CeTiN2 [Pnma] by r2SCAN (remark: the magnetic order is undecided) → maximum atomic magnetic moment μ_max 0.13 Bohr magnetons, saturation magnetization 0.04 T, absolute value of the spin polarization at EF 21 %, magnetic energy difference ΔE = E_other − EFM (lowest-energy other order) 0.8 meV per magnetic atom
NaCaTiV3Co4Sb6 [Pm] by r2SCAN → maximum atomic magnetic moment μ_max 0.69 Bohr magnetons, saturation magnetization 0.00 T, magnetic energy difference ΔE = E_other − EFM (lowest-energy other order) -4 meV per magnetic atom
Li3NiIr5Zn [Cm] by r2SCAN (remark: the magnetic order is undecided) → maximum atomic magnetic moment μ_max 0.08 Bohr magnetons, saturation magnetization 0.01 T, absolute value of the spin polarization at EF 2 %, magnetic energy difference ΔE = E_other − EFM (lowest-energy other order) 0.0 meV per magnetic atom
ScCr(BO3)2 [R-3] by r2SCAN (remark: the magnetic order is undecided) → maximum atomic magnetic moment μ_max 2.46 Bohr magnetons, saturation magnetization 0.37 T, magnetic energy difference ΔE = E_other − EFM (lowest-energy other order) 0.0 meV per magnetic atom
SrNi7Co6O18 [P-1] by r2SCAN+U → maximum atomic magnetic moment μ_max 1.68 Bohr magnetons, saturation magnetization 0.00 T, magnetic energy difference ΔE = E_other − EFM (lowest-energy other order) -33 meV per magnetic atom
LaRh3O6 [Cmmm] by r2SCAN → maximum atomic magnetic moment μ_max 0.71 Bohr magnetons, saturation magnetization 0.00 T, absolute value of the spin polarization at EF 0.00 %, magnetic energy difference ΔE = E_other − EFM (lowest-energy other order) -8 meV per magnetic atom
chromium oxide hydroxide [Pmn21] by r2SCAN+U → maximum atomic magnetic moment μ_max 2.41 Bohr magnetons, saturation magnetization 0.00 T, magnetic energy difference ΔE = E_other − EFM (lowest-energy other order) -3 meV per magnetic atom
AlVWO6 [Cmmm] by r2SCAN+U → maximum atomic magnetic moment μ_max 1.48 Bohr magnetons, saturation magnetization 0.00 T, magnetic energy difference ΔE = E_other − EFM (lowest-energy other order) -21 meV per magnetic atom
CaTiO2 [P-6m2] by r2SCAN+U → maximum atomic magnetic moment μ_max 0.97 Bohr magnetons, saturation magnetization 0.00 T, magnetic energy difference ΔE = E_other − EFM (lowest-energy other order) -111 meV per magnetic atom
PbTh2O2 [P-3m1] by r2SCAN (remark: the magnetic order is undecided) → maximum atomic magnetic moment μ_max 0.09 Bohr magnetons, saturation magnetization 0.09 T, absolute value of the spin polarization at EF 5 %
Pd3S4 [Pm-3n] by r2SCAN (remark: the magnetic order is undecided) → maximum atomic magnetic moment μ_max 0.29 Bohr magnetons, saturation magnetization 0.17 T, absolute value of the spin polarization at EF 85 %, magnetic energy difference ΔE = E_other − EFM (lowest-energy other order) 0.6 meV per magnetic atom
MnSO4 [Cmcm] by r2SCAN+U → maximum atomic magnetic moment μ_max 4.25 Bohr magnetons, saturation magnetization 0.00 T, magnetic energy difference ΔE = E_other − EFM (lowest-energy other order) -5 meV per magnetic atom; vs experiment: ordered moment 4.8 μB (orthorhombic, for Mn, 4.2 K)
Ba2ScHfO6 [Fm-3m] by r2SCAN → maximum atomic magnetic moment μ_max 0.17 Bohr magnetons, saturation magnetization 0.08 T, absolute value of the spin polarization at EF 99 %, magnetic energy difference ΔE = E_other − EFM (lowest-energy other order) 7 meV per magnetic atom
DyCuO3 [Pnma] by r2SCAN+U+rVV10 (remark: 4f moments left out) → maximum atomic magnetic moment μ_max 0.85 Bohr magnetons, saturation magnetization 0.00 T
Ba6Gd2W3O18 [R-3] by r2SCAN (remark: the magnetic order is undecided) → maximum atomic magnetic moment μ_max 6.81 Bohr magnetons, saturation magnetization 0.37 T, magnetic energy difference ΔE = E_other − EFM (lowest-energy other order) 0.0 meV per magnetic atom
Fe3Co3Ga2 [Pmmm] by r2SCAN → maximum atomic magnetic moment μ_max 2.95 Bohr magnetons, saturation magnetization 1.50 T, absolute value of the spin polarization at EF 12 %, magnetic energy difference ΔE = E_other − EFM (lowest-energy other order) 97 meV per magnetic atom
CrTiNbO6 [P-421m] by r2SCAN+U (remark: the magnetic order is undecided) → maximum atomic magnetic moment μ_max 2.43 Bohr magnetons, saturation magnetization 0.36 T, magnetic energy difference ΔE = E_other − EFM (lowest-energy other order) 0.0 meV per magnetic atom
LaFeC [P42/mmc] by r2SCAN → maximum atomic magnetic moment μ_max 2.14 Bohr magnetons, saturation magnetization 0.00 T, absolute value of the spin polarization at EF 0.00 %, magnetic energy difference ΔE = E_other − EFM (lowest-energy other order) -159 meV per magnetic atom
CuPt2VO7 [P-1] by r2SCAN+U → maximum atomic magnetic moment μ_max 0.75 Bohr magnetons, saturation magnetization 0.00 T, magnetic energy difference ΔE = E_other − EFM (lowest-energy other order) -17 meV per magnetic atom
Ti2Co4BeSi [I41/amd] by r2SCAN → maximum atomic magnetic moment μ_max 1.03 Bohr magnetons, saturation magnetization 0.00 T, absolute value of the spin polarization at EF 0.00 %, magnetic energy difference ΔE = E_other − EFM (lowest-energy other order) -17 meV per magnetic atom
LiMgMn2GeAs [P4mm] by r2SCAN → maximum atomic magnetic moment μ_max 3.64 Bohr magnetons, magnetic energy difference ΔE = E_other − EFM (lowest-energy other order) -250 meV per magnetic atom
CaBiFeTiO6 [R3] by r2SCAN+U → maximum atomic magnetic moment μ_max 3.93 Bohr magnetons, saturation magnetization 0.00 T, magnetic energy difference ΔE = E_other − EFM (lowest-energy other order) -12 meV per magnetic atom
IrV7O16 [Cmmm] by r2SCAN+U → maximum atomic magnetic moment μ_max 0.88 Bohr magnetons, saturation magnetization 0.38 T, absolute value of the spin polarization at EF 25 %, magnetic energy difference ΔE = E_other − EFM (lowest-energy other order) 9 meV per magnetic atom
Hf3Nb7Cu4 [P4/mmm] by r2SCAN → maximum atomic magnetic moment μ_max 0.12 Bohr magnetons, saturation magnetization 0.02 T, absolute value of the spin polarization at EF 1 %, magnetic energy difference ΔE = E_other − EFM (lowest-energy other order) 9 meV per magnetic atom
Co3Ni2 [R-3m] by r2SCAN → maximum atomic magnetic moment μ_max 1.97 Bohr magnetons, saturation magnetization 1.52 T, absolute value of the spin polarization at EF 70 %, magnetic energy difference ΔE = E_other − EFM (lowest-energy other order) 18 meV per magnetic atom; vs experiment: Ni0.4Co0.6 (alloy, fcc, Fm-3m): saturation magnetisation 1.4 T
ScMnFeAl [F-43m] by r2SCAN → maximum atomic magnetic moment μ_max 3.73 Bohr magnetons, saturation magnetization 0.59 T, absolute value of the spin polarization at EF 83 %, magnetic energy difference ΔE = E_other − EFM (lowest-energy other order) 6 meV per magnetic atom
copper(I) ferrite [Pna21] by r2SCAN+U → maximum atomic magnetic moment μ_max 3.66 Bohr magnetons, saturation magnetization 0.00 T, magnetic energy difference ΔE = E_other − EFM (lowest-energy other order) -189 meV per magnetic atom; vs experiment: CuFeO2 (delafosite, R-3m): ordered moment 4.4 μB (for Fe); CuFeO2 (delafossite, rhombohedral, R-3m): saturation moment per atom 1.25 μB (powder, in a saturating field, 8 K, pulsed-field magnetization)
alpha′-NaV2O5 by r2SCAN+U → maximum atomic magnetic moment μ_max 0.39 Bohr magnetons, saturation magnetization 0.00 T, magnetic energy difference ΔE = E_other − EFM (lowest-energy other order) -8 meV per magnetic atom
CuBe2CrO4 [P-3m1] by r2SCAN+U → maximum atomic magnetic moment μ_max 2.36 Bohr magnetons, saturation magnetization 0.00 T, magnetic energy difference ΔE = E_other − EFM (lowest-energy other order) -95 meV per magnetic atom
TaV2S6 [P21/m] by r2SCAN+rVV10 → maximum atomic magnetic moment μ_max 1.32 Bohr magnetons, saturation magnetization 0.21 T, absolute value of the spin polarization at EF 100 %
MgMnTi3O8 [R3m] by r2SCAN+U → maximum atomic magnetic moment μ_max 3.97 Bohr magnetons, saturation magnetization 0.00 T, magnetic energy difference ΔE = E_other − EFM (lowest-energy other order) -3 meV per magnetic atom
LiMgPdSn-type MnFeCoSi by r2SCAN → maximum atomic magnetic moment μ_max 2.82 Bohr magnetons, saturation magnetization 1.08 T, absolute value of the spin polarization at EF 98 %, magnetic energy difference ΔE = E_other − EFM (lowest-energy other order) 59 meV per magnetic atom; vs experiment: ordered moment 2.22 μB (polycrystal, for Mn, 295 K, XMCD sum rules), saturation moment per atom 0.8825 μB (single crystal, 50 K, magnetometry)